DFT results

We ran PET-OMat-S (machine-learned potential) on SrBiSeS [R3m] and found that its energy of formation is -0.99 eV/atom.

When YCu2Sc2Te2O4 [I4/mmm] is calculated with r2SCAN+D3(BJ), the energy of formation is -2.42 eV/atom.

When TaW2Mo3 [I4/mmm] is calculated with r2SCAN+SOC (remark: doubtful: it includes the strain energy of another functional's geometry), the energy of formation is -0.10 eV/atom.

We ran SevenNet-l3i5 (machine-learned potential) on Zr3VIn2C2 [P3m1] and found that its energy of formation is -0.60 eV/atom.

We ran LAK on Ga2Pt3Mg3 [Immm] (remark: doubtful: it includes the strain energy of another functional's geometry) and found that its energy of formation is -0.70 eV/atom.

When WMnSe4 [P2/c] is calculated with PET-OMat-S (machine-learned potential), the energy of formation is -0.27 eV/atom.

We ran PET-OMat-S (machine-learned potential) on NiMn4InSe8 [F-43m] and found that its energy of formation is -0.44 eV/atom.

We ran PET-OMat-S (machine-learned potential) on MgPb2 [Pnma] and found that its energy of formation is -0.03 eV/atom.

When InCs2F5 [P4/mmm] is calculated with r2SCAN+D3(BJ) (remark: doubtful: it includes the strain energy of another functional's geometry), the energy of formation is -2.98 eV/atom.

We ran SCAN+rVV10 on HfZr4C4P [I4/mmm] (remark: doubtful: it includes the strain energy of another functional's geometry) and found that its energy of formation is -1.03 eV/atom.

When ZrPt4Au4 [I4/mmm] is calculated with DFT-PBEsol, the energy of formation is -0.34 eV/atom.

When strontium pyrovanadate [C2/m] is calculated with WC (remark: doubtful: it includes the strain energy of another functional's geometry), the energy of formation is -2.78 eV/atom.

When PdPbS2Te [C2/m] is calculated with DFT-r2SCAN (remark: doubtful: it includes the strain energy of another functional's geometry), the energy of formation is -0.34 eV/atom.

We ran MACE-MPA-0 (machine-learned potential) on ordered Sn0.5Si6.5C [P-42m] and found that its energy of formation is 0.22 eV/atom.

We ran DFT (LDA) on In5Pd4Co [P4/mmm] (remark: doubtful: it includes the strain energy of another functional's geometry) and found that its energy of formation is -0.41 eV/atom.

When SnO2 [P-3m1] is calculated with MACE-MPA-0 (machine-learned potential) (remark: doubtful: it includes the strain energy of another functional's geometry), the energy of formation is -1.62 eV/atom. Experimentally, SnO2 (P42/mnm) has a formation enthalpy of -580.9 kJ/mol (298 K, Barin thermochemical tables).

We ran DFT-PBEsol on Sc3AsS3 [Cm] and found that its energy of formation is -1.35 eV/atom.

We ran DFT (LDA) on CuCoPtTi [Pmmm] (remark: doubtful: it includes the strain energy of another functional's geometry) and found that its energy of formation is -0.52 eV/atom.

When InSc4MgC2 [P-6m2] is calculated with PET-OMat-S (machine-learned potential), the energy of formation is -0.49 eV/atom.

We ran PET-OMat-S (machine-learned potential) on BiIn2Ni5 [I4/mmm] and found that its energy of formation is 0.11 eV/atom.

When Sc3SnP2 [P63/mmc] is calculated with SevenNet-l3i5 (machine-learned potential), the energy of formation is -1.21 eV/atom.

We ran DFT-r2SCAN on Hf2NiSi2 [C2/m] and found that its energy of formation is -0.90 eV/atom.

When Ag4Pt7 [C2/m] is calculated with SevenNet-l3i5 (machine-learned potential), the energy of formation is 0.00 eV/atom.

When Sn3SeTe2 [C2/c] is calculated with DFT-r2SCAN, the energy of formation is -0.30 eV/atom.